First-principles data

compound	space group	system	functional	result	observed
In3GaSe3S	No. 156	-	PET-OMat-S+D3(BJ) (machine-learned potential)	cell volume per atom 27 Å^3/atom	-
AgCu2Al	Imm2	-	PET-MAD-S 1.6 (machine-learned potential)	enthalpy of formation -0.1 eV per atom	-
rock salt scandium monosulfide	-	-	LDA	cell volume per atom 17 Å^3/atom	volume = 17.23 Å³/atom (diffraction)
ordered Hf0.5Ti0.5N	No. 123	ε_[110] = +0.8%, uniaxial	PBEsol	wavenumber of the lowest-lying optical phonon at the Brillouin zone centre (negative if imaginary) 202.2 cm⁻¹	-
tantalum(V) oxide	No. 25	-	HSE06	calculated Eg (direct) 4.067 eV	Ta2O5 (Amm2): band gap = 4.0 eV (powder, diffuse reflectance)
NiPd3Ge4	No. 6	-	PBEsol	enthalpy of formation -0.5 eV per atom	-
FeCoB2	Pmn21	+3% uniaxial strain along [010]	PBEsol	length of lattice vector a 2.947 Å; b 5.372 Å; c lattice constant 3.898 Å; D_calc 7.341 g/cm3; mean nearest-neighbor separation 1.946 Å; shortest Fe–neighbor distance in the first coordination shell 2.114 Å	-
MoSSe	P-6m2	+2% biaxial strain in the (0001) plane	HSE06@PBE	calculated Eg (direct) 1.224 eV	-
ordered Mg0.5Hg0.5Se	No. 160	-1.6% (0001) biaxial strain	vdW-DF-C09	strain energy 3.343 meV/atom; mean in-plane stress (negative in compression) -1.210 GPa	-
ThRu2Ge2	I4/mmm	+1.6% uniaxial strain along [110]	PET-OMat-S (machine-learned potential)	wavenumber of the lowest-lying optical phonon at the Brillouin zone centre (negative if imaginary) 77.91 cm⁻¹	-
Ta2ZnSi	No. 47	-	RPBE	electronic DOS in a window of about ±0.2 eV centered on the Fermi energy 0.455 states/eV per atom	-
titanium orthosilicate	No. 65	ε_[001] = +3%, uniaxial	HSE06	calculated Eg (direct) 2.708 eV	-